{"formula": "Cd2SiTe4", "sg": "I-42m", "xc": "r2SCAN meta-GGA", "formation energy from the elements [eV atom⁻¹]": -0.36}
{"formula": "Ca2GaPbN", "sg": "P21/m", "xc": "r2SCANh", "formation energy from the elements [eV atom⁻¹]": -0.75}
{"formula": "Mg32Se31", "sg": "Pm-3m", "case": "spin-paired calculation", "xc": "r2SCAN+rVV10", "formation energy from the elements [eV atom⁻¹]": -1.43}
{"formula": "Ca8TiNb6MoO24(O2)4", "sg": "P1", "case": "spin-paired calculation", "xc": "r2SCAN meta-GGA", "formation energy from the elements [eV atom⁻¹]": -2.82}
{"formula": "Rb2SnAs2Se6", "sg": "P-3", "xc": "r2SCAN+rVV10", "formation energy from the elements [eV atom⁻¹]": -0.67}
{"formula": "Y6Bi17NbO36", "sg": "P1", "xc": "r2SCAN meta-GGA", "formation energy from the elements [eV atom⁻¹]": -1.94}
{"formula": "W7Mo", "sg": "Im-3m", "xc": "GGA-PBEsol", "formation energy from the elements [eV atom⁻¹]": 0.01}
{"formula": "Pt3Al", "sg": "Pm-3m", "xc": "r2SCAN meta-GGA", "formation energy from the elements [eV atom⁻¹]": -0.72, "lab value": "Pt3Al (P4/mbm): formation enthalpy -280 kJ/mol (quoted from the de Boer 1988 and Pretorius 1991 compilations)"}